orthorhombic discandium trisulfide (Sc2S3) (Fddd, orthorhombic), scandium-site tantalum (TaSc) (site 2 of 2), dopant: Ta, 12.5%; rev-vdW-DF2; calculated max. energy gap near EF: 0.459 eV; calculated energy gap between occupied and unoccupied states: 0.000 eV; vs measured: Sc2S3 (Fddd): optical gap = 2.53 eV (at an unstated temperature, by diffuse reflectance, on a powder)
Ba2Cd2Sb3 (C2/m), Ag substituting for Cd (site 1 of 2), 12.5% Ag; HSE06 hybrid DFT; calculated max. energy gap near EF: 0.382 eV; calculated energy gap between occupied and unoccupied states: 0.000 eV
rhombohedral Ge11Si5 (R3m, rhombohedral); r2SCAN+rVV10; calculated max. energy gap near EF: 0.644 eV; calculated energy gap between occupied and unoccupied states: 0.644 eV
nickel(IV) oxide (NiO2), atomically thin sheet; HSEsol; calculated max. energy gap near EF: 3.180 eV; calculated energy gap between occupied and unoccupied states: 3.180 eV
bixbyite diindium trioxide, indium-site calcium (CaIn) (site 1 of 2), 1 out of 16; HSE06 hybrid DFT; calculated max. energy gap near EF: 2.651 eV; calculated energy gap between occupied and unoccupied states: 0.000 eV; vs measured: undoped In2O3 (bixbyite, Ia-3): band gap = 2.93 eV
CrMoF6 (R-3), V substituting for Mo, 1 in 4; HISS; calculated max. energy gap near EF: 3.693 eV; calculated energy gap between occupied and unoccupied states: 3.693 eV; total spin magnetic moment of the cell: 23 μ_B; largest atomic spin magnetic moment: 2.607 μ_B
monoclinic Mg3Zn4S7 (magnesium zinc sulfide) (Cm, monoclinic); DD-r2SCANH; calculated max. energy gap near EF: 4.612 eV; calculated energy gap between occupied and unoccupied states: 4.612 eV
ZnGaAsS (R3m), Ge substituting for Ga, 1 in 13; HSE06 hybrid DFT; calculated max. energy gap near EF: 1.705 eV; calculated energy gap between occupied and unoccupied states: 0.000 eV
hexagonal KPbP (potassium lead phosphide) (P63mc, hexagonal), neutral lead vacancy (VPb), supercell of 24 atoms; r2SCAN+rVV10; calculated max. energy gap near EF: 0.787 eV; calculated energy gap between occupied and unoccupied states: 0.000 eV
orthorhombic germanium disulphide (GeS2) (Fdd2, orthorhombic), germanium-site bismuth (BiGe) (site 1 of 2), 1 out of 12; DFT (PBEsol); calculated max. energy gap near EF: 1.479 eV; calculated energy gap between occupied and unoccupied states: 0.195 eV; vs measured: undoped GeS2 (phase not stated): band gap = 3.4 eV
trigonal CsYMnBr6 (cesium yttrium manganese bromide) (P312, trigonal); r2SCAN0; calculated max. energy gap near EF: 5.969 eV; calculated energy gap between occupied and unoccupied states: 5.969 eV; largest atomic spin magnetic moment: 4.610 μ_B
beta-CuCNS (R3m, rhombohedral), copper-site rhenium (ReCu), 1 out of 8; SCAN0; calculated max. energy gap near EF: 2.490 eV; calculated energy gap between occupied and unoccupied states: 2.490 eV; vs measured: undoped CuCNS (beta, hexagonal (rhombohedral), R3m): band gap = 3.6 eV (powder, UV-visible absorption)
α-divanadium pentoxide, vanadium-site tellurium (Te_V), 1 out of 8; HSE06 hybrid DFT (remark: doubtful: it relaxed to a cell whose proportions differ from the given one's by over 8%); calculated max. energy gap near EF: 1.657 eV; calculated energy gap between occupied and unoccupied states: 1.600 eV; total spin magnetic moment of the cell: 1 μ_B; largest atomic spin magnetic moment: 0.715 μ_B; vs measured: undoped V2O5 (Pmmn): band gap = 2.2 eV
monoclinic Ga6AlN2P5 (Cm, monoclinic), gallium-site magnesium (MgGa) (site 3 of 6), 1 out of 12; HSE06 hybrid DFT; calculated max. energy gap near EF: 1.361 eV; calculated energy gap between occupied and unoccupied states: 0.000 eV
trigonal InAl3P2As2 (P3m1, trigonal), phosphorus-site tellurium (TeP) (next to 1 Al and 3 In), 1 out of 18; vdW-DF3-opt1; calculated max. energy gap near EF: 1.450 eV; calculated energy gap between occupied and unoccupied states: 0.000 eV
monoclinic Mo3S2SeTe3 (Cm, monoclinic), molybdenum-site indium (InMo) (next to 1 S, 2 Se and 3 Te), 1 out of 15; HSE06 hybrid DFT; calculated max. energy gap near EF: 0.703 eV; calculated energy gap between occupied and unoccupied states: 0.703 eV; total spin magnetic moment of the cell: 3 μ_B; largest atomic spin magnetic moment: 0.459 μ_B
TlOCl, I substituting for Cl in a sheet, 1 in 8; HSE06 hybrid DFT; calculated max. energy gap near EF: 2.193 eV; calculated energy gap between occupied and unoccupied states: 2.193 eV
tetragonal cadmium monoxide (CdO) (I4/m, tetragonal), neutral cadmium vacancy (VCd), supercell of 24 atoms; MGGAC (remark: doubtful); calculated max. energy gap near EF: 0.509 eV; vs measured: undoped CdO (Fm-3m): optical gap = 2.1 eV (mostly optical gaps, may exceed electronic gap)
Mg3V2O8 (Cmce), W substituting for Mg (site 1 of 2), 1 in 6; DD-RSH-CAM; calculated max. energy gap near EF: 1.514 eV; calculated energy gap between occupied and unoccupied states: 1.013 eV; total spin magnetic moment of the cell: 4 μ_B; vs measured: undoped Mg3V2O8 (Cmce): optical gap = 3.85 eV (fundamental absorption boundary, optical absorption)
triclinic RbGaBr6 (rubidium gallium bromide) (P1, triclinic), bromine-site chlorine (ClBr) (site 1 of 6), dopant: Cl, 5.56%; HISS; calculated max. energy gap near EF: 4.011 eV; calculated energy gap between occupied and unoccupied states: 4.011 eV
trigonal Hf2PtS6 (hafnium platinum sulfide) (P-3m1, trigonal), neutral hafnium antisite on the platinum site (HfPt), supercell of 36 atoms; DSH; calculated max. energy gap near EF: 1.512 eV; calculated energy gap between occupied and unoccupied states: 1.512 eV
rhombohedral FrBe2BO3F2 (R32, rhombohedral), oxygen-site nitrogen (NO), 1 out of 12; HSE06 hybrid DFT (remark: doubtful); calculated max. energy gap near EF: 3.766 eV
tetragonal SrCuSeF (P4/nmm, tetragonal), strontium-site sodium (NaSr), dopant: Na, 25%; DFT (PBEsol); calculated max. energy gap near EF: 1.356 eV; calculated energy gap between occupied and unoccupied states: 0.000 eV; vs measured: SrCuSeF (P4/nmm): optical gap = 2.8 eV (at an unstated temperature, by optical transmission, on a film)
Ga4As3Sb (I-42m), neutral Sb vacancy, 40-atom cell; DFT-LDA; calculated max. energy gap near EF: 0.503 eV; calculated energy gap between occupied and unoccupied states: 0.000 eV; vs measured: GaAs0.75Sb0.25 (alloy, F-43m): band gap = 1.08 eV (film, 300 K, photoemission)
wolframite-type gallium orthotantalate, gallium-site platinum (PtGa), dopant: Pt, 25%; AK13; calculated max. energy gap near EF: 1.280 eV; calculated energy gap between occupied and unoccupied states: 0.188 eV; vs measured: undoped GaTaO4 (P2/c): band gap = 4.61 eV (powder, diffuse reflectance)
triclinic Pb7Se6Te (P-1, triclinic), neutral lead vacancy (VPb) (site 4 of 4), supercell of 28 atoms; DFT (PBEsol); calculated max. energy gap near EF: 0.452 eV; calculated energy gap between occupied and unoccupied states: 0.000 eV
rhombohedral MgCdZn4S6 (magnesium cadmium zinc sulfide) (R3, rhombohedral); MS-B86bl; calculated max. energy gap near EF: 2.539 eV; calculated energy gap between occupied and unoccupied states: 2.539 eV
BaCN2 (R-3c), Ca substituting for Ba, 1 in 12; r2SCAN0; calculated max. energy gap near EF: 4.201 eV; calculated energy gap between occupied and unoccupied states: 4.201 eV
Cd4MnS5 (I-4), I substituting for S (next to 3 Cd and 1 Mn), 1 in 15; CAM-B3LYP (remark: doubtful: the moment doesn't fit the electron count, so bands are partly filled on this k-mesh); calculated max. energy gap near EF: 2.663 eV; calculated energy gap between occupied and unoccupied states: 0.000 eV; total spin magnetic moment of the cell: 14.25 μ_B; largest atomic spin magnetic moment: 4.448 μ_B
CsNaMg2Sb2 (P4mm), Sn substituting for Sb (site 2 of 2), 1 in 8; HSE06 hybrid DFT (remark: doubtful); calculated max. energy gap near EF: 0.638 eV; total spin magnetic moment of the cell: 1 μ_B
TlAsSe3 (P21), neutral Se vacancy (site 2 of 3), 40-atom cell; HSE06 hybrid DFT; calculated max. energy gap near EF: 1.489 eV; calculated energy gap between occupied and unoccupied states: 1.489 eV
monoclinic Ga6NP2As3 (C2, monoclinic), neutral hydrogen interstitial (H_i), supercell of 36 atoms; MS1; calculated max. energy gap near EF: 0.738 eV; calculated energy gap between occupied and unoccupied states: 0.000 eV